Simulation summary

Experiment gives GaAs (phase not stated) an ionisation energy of 5.47 eV (photothreshold). Calculations on the (0001) surface of GaAs (space group R-3m) (6.7 Å film) with r²SCAN yield an ionization energy of 4.74 eV. Calculations on the (110) face of tantalum oxide Ta2O5 (space group Cmmm, No. 65) (11.0 Å film) with r²SCAN yield an ionization energy of 6.78 eV. With DFT-LDA, we obtain for monoclinic HfO2 (010) (10.3 Å film) an ionization energy of 3.79 eV. With DFT-LDA, we obtain for a (001) thin film of rubidium fluoride RbF (about 11 Å thick) an ionization energy of 6.06 eV. With GGA-PBE, we obtain for the (100) face of zirconium oxide ZrO2 (space group P4_2/nmc, No. 137) (10.9 Å film) an ionization energy of 5.93 eV. Calculations on Ga3P2As (11-20) (space group P3m1, No. 156) (3.9 Å film) with GGA-PBE yield an ionization energy of 5.45 eV. With DFT-LDA, we obtain for SnGe4Se2Te3 (010) (space group Cm, No. 8) (8.2 Å film) an ionization energy of 4.86 eV. Calculations on CdGeN2 (11-20) (space group P3m1, No. 156) (4.9 Å film) with WC yield an ionization energy of 5.29 eV. Calculations on the (11-20) face of indium gallium antimonide In2GaSb3 (space group P3m1, No. 156) (9.0 Å film) with GGA-PBEsol yield an ionization energy of 4.60 eV. Calculations on the (010) face of rubidium oxide RbO (space group Immm, No. 71) (11.9 Å film) with GGA-PBE yield an ionization energy of 2.55 eV. Calculations on α-quartz GeO2 (0001) (space group P3_221, No. 154) (9.4 Å film) with DFT-LDA yield an ionization energy of 8.39 eV. Calculations on the (100) surface of Na5ClBr4 (space group I4/mmm) (6.3 Å film) with GGA-PBE yield an ionization energy of 5.69 eV. Calculations on Mg2SrCO (11-20) (space group P3m1, No. 156) (3.7 Å film) with vdW-DF-cx yield an ionization energy of 2.17 eV. Calculations on a 2D slab of tungsten molybdenum selenide WMoSe4 with GGA-PBEsol yield an ionization energy of 5.25 eV. With HSE06@PBE, we obtain for scheelite WCaO4 (001) (5.8 Å film) an ionization energy of 8.76 eV. Calculations on a 2D slab of epsilon-InSe (1 layer) with PBE+D3(BJ) yield an ionization energy of 5.99 eV. With MS2, we obtain for the (100) face of byströmite (MgSb2O6) (9.5 Å film) an ionization energy of 8.43 eV. Calculations on GeSiN2O (010) (space group Cc, No. 9) (8.4 Å film) with PBE+D3(BJ) yield an ionization energy of 6.62 eV. With HSE, we obtain for the (10-10) face of indium aluminum oxide InAlO3 (space group P6_3/mmc, No. 194) (8.5 Å film) an ionization energy of 6.76 eV. With GGA-PBEsol, we obtain for HfGeO4 (100) (space group Cmmm, No. 65) (9.7 Å film) an ionization energy of 7.70 eV. Calculations on the (0001) surface of ilmenite-type ZnSnO3 (space group R-3) (9.4 Å film) with PBEsol+D3(BJ) yield an ionization energy of 6.85 eV. With r²SCAN, we obtain for the (10-10) surface of wurtzite AlP (space group P63mc) (6.7 Å film) an ionization energy of 6.01 eV. Measurements on SiO2 (amorphous) find an ionisation energy of 9.4 eV. With r²SCAN, we obtain for rutile-type SiO2 (001) (6.7 Å film) an ionization energy of 7.16 eV. Calculations on Al4GaAsSb4 (010) (space group P1, No. 1) (4.3 Å film) with GGA-PBE yield an ionization energy of 5.16 eV. Measurements on Sn3N4 (Fd-3m) find an ionisation energy of 5.9 eV (film). With PBE+D3, we obtain for β-Sn3N4 (0001) (6.9 Å film) an ionization energy of 5.80 eV. Experiment gives Nb2O5 (phase not stated) an ionisation energy of 7.79 eV. With GGA-PBEsol, we obtain for the (010) face of niobium oxide Nb2O5 (space group Pmmn, No. 59) (6.4 Å film) an ionization energy of 5.81 eV. In experiments on ZnO (P63mc), the ionisation energy is 7.47 eV. Calculations on B1 ZnO (001) (8.5 Å film) with HSE06@PBE yield an ionization energy of 6.54 eV. With DFT-LDA, we obtain for wurtzite MgTe (11-20) (space group P6_3mc, No. 186) (11.4 Å film) an ionization energy of 6.04 eV. Calculations on a 2D slab of Hf4Se3S5 (space group Cm, No. 8) (3 layers) with r2SCAN+rVV10 yield an ionization energy of 6.22 eV. With GGA-PBEsol, we obtain for a 2D slab of zirconium chloride ZrCl2 an ionization energy of 3.97 eV. With PBE+D3, we obtain for the (100) surface of Ga2AlPAs2 (space group I-4m2) (7.9 Å film) an ionization energy of 5.20 eV. Measurements on CdF2 (Fm-3m) find an ionisation energy of 11.7 eV (photoemission threshold, Ar-sputtered and annealed surface, UPS). Calculations on fluorite CdF2 (110) (9.5 Å film) with GGA-PBEsol yield an ionization energy of 7.33 eV.